Calculated properties

Hf2AlRbS6 [P4/mmm]
functional: PBE
remark: doubtful: the gap is so narrow that the bands may be inverted
hole mass (harmonic mean over directions): 0.856 m_e

tellurium [Cmmm]
functional: PBEsol
volume: 31.1 Å³/atom
experiment: Te (P3121): volume 33.94 Å³/atom (diffraction)

niobium monophosphide [I41md], neutral Nb interstitial, 36-atom supercell, P-rich conditions
functional: r²SCAN+D3(BJ)-ATM
remark: doubtful
defect formation energy: 7.34 eV

NiHfSi [I-4m2], substitutional Ge on the Si site, ε_biaxial = -0.75%, strain plane (001) in the ordered-cell basis, doping level 1/8
functional: PBE
lattice constant a: 4.059 Å
lattice constant c: 5.832 Å
mean distance from the doped site to its 4 nearest neighbours: 2.526 Å
change in volume per atom: 0.280 %

Re2PbO6 [R-3m]
functional: PBE
density of states within about 0.4 eV of the Fermi level: 0.411 states/eV per atom

titanium(IV) oxide [P3121], substitutional P on the O site, 1/18 substitution
functional: r²SCAN+D3(BJ)-ATM
remark: doubtful: it includes the strain energy of another functional's geometry
substitution energy: 5.69 eV

NiCoGeSi (010) surface [Pmn21], slab thickness = 10.5 Å
functional: optB86b-vdW
work function: 4.81 eV

In3TeSeS [Cm]
functional: PBE+D3(BJ)
mean spacing of the layers: 8.486 Å